Computed values

| Crystal | Space group | System | Theory | Remark | Volume [Å³/atom] | experiment |
|---|---|---|---|---|---|---|
| CuNbO3 | C2/m | -1% biaxial strain in the (001) plane | GGA-PBEsol | - | 14 | unstrained CuNbO3 (C2/m): volume 13.54 Å³/atom (diffraction) |
| LaCaNi$_{4}$In$_{2}$ | P$\bar{6}$m2 | - | HSE | - | 20 | - |
| Ag2CuIn | P4/mmm | - | DFT-LDA | - | 16 | - |
| AgPS | Pnma | 3 GPa | GGA-PBEsol | - | 19 | - |
| V2MoRh | Fm-3m | - | r2SCAN+SOC | - | 14 | - |
| PtPd$_{3}$ | Pmm2 | - | r2SCAN+SOC | - | 15 | - |
| Zr$_{2}$Co$_{2}$Ag | Immm | - | HSE | doubtful: it relaxed to a cell whose proportions differ from the given one's by over 8% | 18 | - |
| ordered Sn$_{0.125}$Ge$_{0.25}$Si$_{0.625}$ | Pmm2 | (100) plane strained biaxially by -1.2% | DFT-LDA | - | 21 | - |